First-principles data

NaAg2SbS3 [Cc]
functional: HSE06
theoretical bandgap: 2.22 eV

vacancy-ordered double perovskite K2PdCl6 [Fm-3m]
functional: r2SCAN
average volume per atom: 25.8 A^3/atom
observed: volume 24.86 Å³/atom (diffraction)

magnesium cobalt oxide (MgCoO2) [I-42d]
functional: r²SCAN+U
site magnetic moment (max.): 2.46 μB
net magnetization: 0.00 T
energy of the lowest non-ferromagnetic order relative to the ferromagnetic state: -45.1 meV per magnetic atom

Be2SiON2 [I-4m2]
functional: r2SCAN
ΔE_f: -1.90 eV atom⁻¹

4H-BaSrMn2O6
functional: r²SCAN+U
average volume per atom: 12.2 A^3/atom

W-Fe-Co-Al compound WFe4CoAl4 [P4/nmm]
functional: r2SCAN
density: 8.15 g/cm^3
energy relative to competing phases: 51 meV per atom
E_coh per atom: 4.80 eV atom⁻¹
total DOS at the Fermi energy: 0.35 per eV per atom

zinc beryllium molybdenum nitride (ZnBe2MoN4) [Pc]
functional: r2SCAN
density: 4.98 g/cm^3
E_coh per atom: 4.94 eV atom⁻¹

potassium cadmium arsenide (KCdAs) [P4/nmm]
functional: DD-RSH-CAM with spin-orbit coupling
theoretical bandgap: 0.98 eV

RbAlSiS4 [I-4]
functional: r2SCAN
ΔE_f: -1.25 eV atom⁻¹

cerium actinium fluoride (CeAcF6) [P21/m]
functional: PBEsol
average volume per atom: 14.5 A^3/atom

Th-Ni compound ThNi2 [Cmmm]
functional: PBE
average volume per atom: 18.4 A^3/atom
observed: ThNi2 (P6/mmm): volume 17.34 Å³/atom (diffraction)

ordered Cs1.5Li1.5As [R-3m]
functional: HSE06
theoretical bandgap: 1.75 eV

calcium lead telluride (CaPb2Te3) [R-3c]
functional: HSE06
theoretical smallest valence-to-conduction band separation at the same k-point: 1.17 eV

Cs2NbHO3 [I4mm]
functional: r2SCAN
magnetic moment: 0.00 Bohr magnetons per atom

Lu-Mg-Rh compound LuMg2Rh [Cmcm]
functional: r2SCAN
ΔE_f: -0.47 eV atom⁻¹

silver oxide (Ag3O2) [Immm]
functional: r2SCAN
site magnetic moment (max.): 0.23 μB
net magnetization: 0.00 T
modulus of the electron spin polarization P(E_F): 0.0 %
energy of the lowest non-ferromagnetic order relative to the ferromagnetic state: -2 meV per magnetic atom